First-principles data

| Formula | Symmetry | System | measured | Functional | Remark | Result |
|---|---|---|---|---|---|---|
| RbPbI2Br | P4/mmm | - | - | B3LYP | - | computed energy gap 2.38 eV |
| ordered Hf₀.₅Zr₀.₅W₂ | F4̄3m | +1.5% biaxial strain parallel to (001) | - | MACE-MPA-0 (machine-learned potential) | - | elastic strain energy 8.163 meV atom⁻¹; average in-plane stress (σ_xx + σ_yy)/2 (tensile > 0) 4.620 GPa |
| In3GaP4 | P-43m | -3% biaxial strain in the (001) plane | - | GLLB-SC | - | harmonic mean of the directional hole effective masses 0.218 m_0 |
| CaYAl8 | Cmmm | +2.4% uniaxial strain along [010] | - | DFT (PBE) | - | computed energy gap 0.00 eV |
| Ge3Si3N8 | Imm2 | - | - | DFT (PBE) | - | static ε_r 14.7 |
| Ti3Al | P63/mmc | - | volume = 16.72 Å³/atom (300 K, diffraction) | PET-MAD-S 1.6 (machine-learned potential) | - | volume 16.7 Å^3/atom |
| CPH₆F | - | 2D form | - | DFT (r2SCAN) | - | average electron effective mass 0.82 m_0 |
| Hf₂O₈TiW | C2/m | +0.8% biaxial strain parallel to (010) | - | PET-MAD-S 1.6 (machine-learned potential) | - | volume 11.9 Å^3/atom |
| LaO₆Sc₂Y | Pm | under an applied pressure of 4.5 GPa | - | DFT (PBE) | - | computed lowest direct bandgap 3.504 eV |
| ordered WSe₁.₅Te₀.₅ | - | 2D form, biaxial in-plane strain ε = -1% | - | DFT (PBE) | - | elastic strain energy 2.946 meV atom⁻¹; average in-plane stress σ_2D (+ tensile, − compressive) -1.362 N/m |
| MgHgF4 | Cmmm | -0.8% biaxial strain in the (100) plane | - | CHGNet 0.3.0 (machine-learned potential) | - | elastic strain energy 1.024 meV atom⁻¹; average in-plane stress (σ_xx + σ_yy)/2 (tensile > 0) -1.428 GPa |
| ordered Ta₀.₅Nb₀.₅P | Pmm2 | - | - | DFT-LDA | without LO-TO splitting | highest-frequency Γ mode without LO–TO splitting 405 cm⁻¹ |